Simulation summary

| crystal | symmetry | case | measured | method | remark | result |
|---|---|---|---|---|---|---|
| Au | - | film with its surfaces parallel to the (001) planes, ~10 Å thick, outermost Au replaced by Fe | - | PBE | - | vacuum work function 4.2 eV |
| ScAlO3 | C2/m | (001)-oriented surface, 6.4 Å thin film | - | PBE | - | average distance from each atom to its closest neighbor 1.931 Å; film thickness t from the outermost nuclear positions 4.187 Å; minimum nearest-neighbour distance 1.822 Å |
| tetragonal SnO | - | two-dimensional structure, 3 monolayers | SnO (P4/nmm): ionisation energy 4.65 eV (film, p-type, measured in air, photoelectron spectroscopy in air) | PBE+D3(BJ) | - | IP 4.3 eV |
| ordered InTe0.5Se0.5 | R3m | two-dimensional structure, 3 monolayers | - | HSE06@PBE | doubtful | EA 4.2 eV |
| orthorhombic MgSiN2 | Pna21 | - | density 3.12 g/cm³ (X-ray density, X-ray powder diffraction), a = 5.271, b = 6.469, c = 4.984 Å (10 K, time-of-flight neutron powder diffraction, on the paper's own axes) | PBE | - | volumetric mass density 3.063 g/cm³; average distance from each atom to its closest neighbor 1.840 Å; lattice constant a 5.321 Å; cell length b 6.506 Å; c-axis lattice parameter 5.038 Å; average bond length from Si to its 4 closest atoms 1.767 Å |
| VCrO2Cl2 | - | two-dimensional structure | - | PBEsol | - | lattice constant a 3.195 Å; cell length b 3.809 Å; average distance from each atom to its closest neighbor 2.082 Å; geometric thickness (center to center of the outermost atoms) 5.111 Å; average bond length from V to its 4 closest atoms 2.004 Å |
| sinoite (Si2N2O) | - | - | volume 11.81 Å³/atom (diffraction) | PBEsol | - | volume 12 Å³/atom |
| LiMgAs | P4/nmm | (100)-oriented surface, 11.8 Å thin film | - | PBE+D3(BJ) | doubtful: it includes the strain energy of another functional's geometry | surface energy 1.1 J/m2 |
| BiSbSeTe2 | - | As on the Se site in a sheet, site fraction 1/4 | - | PW91 | - | vacuum work function 5.1 eV |
| ZrTi2N3 | Immm | - | - | r²SCAN | - | mean density of states in a window of roughly ±0.4 eV centred on EF 0.416 states/eV per atom |
| L12 Ni3Pt | Pm-3m | neutral C interstitial defect, Pt-rich environment, 32 atoms per supercell | - | PBE | - | E_form 0.6 eV |
| MgHgZnS3 | P3m1 | (11-20)-oriented surface, 7.9 Å thin film | - | PBEsol | - | average distance from each atom to its closest neighbor 2.356 Å; film thickness t from the outermost nuclear positions 6.791 Å; minimum nearest-neighbour distance 2.243 Å |
| ordered Cd0.5Zn0.5S | P3m1 | (11-20)-oriented surface, 7.9 Å thin film | - | PBEsol | - | EA 4.0 eV |
| HfSnSiGeO8 | Cm | - | - | PBE | - | average bond length from Ge to its 6 closest atoms 1.919 Å; average bond length from Si to its 6 closest atoms 1.841 Å |
| Sb2SeTe2 | R3m | two-dimensional structure, 1-layer | - | PBE+D3(BJ) | - | energy of cleavage 0.5 J/m2 |
| La4N3H3 | P2/m | (100)-oriented surface, 18.0 Å thin film | - | PBE | - | computed band gap 1.3 eV |